We ran DFT (r2SCAN) on BiZrSbO6 in P-31c and found that its computed direct band gap with SOC is 2.37 eV. When the strontium bismuth copper sulfide SrBiCuS3 in #11 is calculated with DFT (r2SCAN), the computed direct band gap with SOC is 0.56 eV. When the lithium calcium lanthanum telluride LiCa2LaTe4 in #10 is calculated with r2SCAN+rVV10, the computed direct band gap with SOC is 0.95 eV. We ran r2SCAN+rVV10 on SrLaAgTe2S in Cmcm and found that its computed direct band gap with SOC is 1.49 eV. When the barium lanthanum gallium telluride Ba2LaGaTe5 in #36 is calculated with r2SCAN+rVV10, the computed direct band gap with SOC is 0.44 eV. We ran DFT (r2SCAN) on Bi7O6F9 in Aem2 and found that its computed direct band gap with SOC is 2.97 eV. When the cesium mercury bromide Cs2HgBr4 in #62 is calculated with r2SCAN+rVV10, the computed direct band gap with SOC is 2.72 eV. We ran r2SCAN+rVV10 on the cesium thallium copper iodide CsTlCu2I4 in #23 and found that its computed direct band gap with SOC is 2.27 eV. We ran r2SCAN+rVV10 on C12H9ClN4Pt in #15 and found that its computed direct band gap with SOC is 2.64 eV. When the lithium strontium tin oxide Li2SrSnO4 in #121 is calculated with DFT (r2SCAN), the computed direct band gap with SOC is 3.48 eV. We ran r2SCAN+rVV10 on intermetallic Ba2MgBi2 in #36 and found that its computed direct band gap with SOC is 0.43 eV. We ran r2SCAN+rVV10 on NaPaCl14 in P1 and found that its computed direct band gap with SOC is 1.90 eV. When Ba2YTaO6 (Fm-3m) is measured, the band gap is 4.6 eV (powder, diffuse reflectance). We ran DFT (r2SCAN) on the barium yttrium tantalum oxide Ba2YTaO6 in #225 and found that its computed direct band gap with SOC is 3.93 eV. We ran r2SCAN+rVV10 on C5H4NO3PSn in #14 and found that its computed direct band gap with SOC is 3.08 eV. When the thallium tin chloride Tl2Sn3Cl8 in #12 is calculated with r2SCAN+rVV10, the computed direct band gap with SOC is 2.61 eV. When the strontium copper protactinium sulfide SrCuPaS4 in #11 is calculated with DFT (r2SCAN), the computed direct band gap with SOC is 0.60 eV. We ran r2SCAN+rVV10 on PaHTeS in #160 and found that its computed direct band gap with SOC is 1.06 eV. When the thallium yttrium magnesium chloride TlYMgCl6 in #163 is calculated with r2SCAN+rVV10, the computed direct band gap with SOC is 4.44 eV. When Pa2O4Se in #166 is calculated with DFT (r2SCAN), the computed direct band gap with SOC is 0.76 eV. We ran DFT (r2SCAN) on the magnesium tantalum rhodium antimonide MgTa2Rh3Sb3 in #9 and found that its computed direct band gap with SOC is 1.15 eV. When Ra3SrSn2O6 in P-3m1 is calculated with DFT (r2SCAN), the computed direct band gap with SOC is 2.54 eV. We ran DFT (r2SCAN) on Mg2WMoN4 in P-6m2 and found that its computed direct band gap with SOC is 1.65 eV. We ran DFT (r2SCAN) on NaTlHgF6 in P42nm and found that its computed direct band gap with SOC is 2.31 eV. When RaSrMgWO6 in #216 is calculated with DFT (r2SCAN), the computed direct band gap with SOC is 3.36 eV. When K2SnS6O21 in #147 is calculated with DFT (r2SCAN), the computed direct band gap with SOC is 4.57 eV. When W3MoTe4Se4 in #187 is calculated with r2SCAN+rVV10, the computed direct band gap with SOC is 0.17 eV. When PbSiF6 in #166 is calculated with DFT (r2SCAN), the computed direct band gap with SOC is 6.07 eV. We ran r2SCAN+rVV10 on K3TeF in #221 and found that its computed direct band gap with SOC is 2.95 eV. When tetragonal tungsten bronze Ba3ZrTa4O15 is calculated with DFT (r2SCAN), the computed direct band gap with SOC is 2.74 eV. We ran DFT (r2SCAN) on the rubidium bismuth zinc oxide RbBiZnO3 in #11 and found that its computed direct band gap with SOC is 2.28 eV. We ran r2SCAN+rVV10 on KTlGeSe2S in #12 and found that its computed direct band gap with SOC is 1.97 eV. We ran DFT (r2SCAN) on SrThV2O8 in I-4m2 and found that its computed direct band gap with SOC is 3.46 eV.